Computed values

## GeSiN2O (Cm)
HSE06@PBE results
computed bandgap: 4.93 eV

## Sn₃N₄ (I4̄3d)
PBE results
K_0: 81 GPa
experiment: Sn3N4 (γ, spinel, Fd-3m): bulk modulus 149 GPa (equation of state)

## MnPtNi₆ (Fm3̄m)
SevenNet-0 (machine-learned potential) results
softest optical mode frequency at q = 0 (negative if unstable): 85.14 cm^-1

## NaPb₃ (P4/mmm), -2.25% equibiaxial strain in (110)
r2SCAN+rVV10 results
volume per atom: 28.1 A^3/atom
experiment: unstrained NaPb3 (Pm-3m): volume 28.93 Å³/atom (diffraction)